First-principles data

Calculations on reidite (zirconium orthosilicate) (space group I41/a) (biaxially strained by +0.75% in the (110) plane) with rigid-ion Morse (force field) yield a V/N of 10.0 Å³ per atom. In the lab, unstrained ZrSiO4 (I41/a) shows a volume of 9.81 Å³/atom (diffraction). With PET-OMAD-S (machine-learned potential), we obtain for cubic ZrPt2In (space group Pm-3m) a K_0 of 133 GPa. With GGA-PBEsol, we obtain for tetragonal Ni7Ga (space group I4/mmm) a S-wave velocity of the polycrystalline material of 3.202 km/s and a θ_D from elastic constants of 484.4 K. With r²SCAN, we obtain for monoclinic ordered La4WTe2Se0.5S0.5 (space group C2/m) a calculated density of 6.840 g/cm^3, an average nearest-neighbour interatomic distance of 2.993 Å, a unit-cell parameter a of 15.48 Å, a length of lattice vector b of 8.597 Å, a c of 9.406 Å and a lattice angle β of the conventional cell of 125.5 degrees. With HSE06, we obtain for trigonal Ca3Ga3Si2SbO14 (space group P321) (biaxially strained by +1.5% in the (0001) plane) a V/N of 12.7 Å³ per atom. Calculations on triclinic C6Al2Cl10N2S4 (space group P-1) (at 1.5 GPa) with BEEF-vdW (remark: doubtful) yield a m_e* of 1.93 m0. With GGA-PBEsol, we obtain for tetragonal Y2AuPt3 (space group P4mm) a lowest zone-center optical phonon frequency (negative if imaginary) of 36.19 1/cm. Calculations on cubic cesium hexafluorostannate (space group Fm-3m) with LDA (remark: without LO-TO splitting) yield a highest Γ-point phonon frequency of 555 1/cm.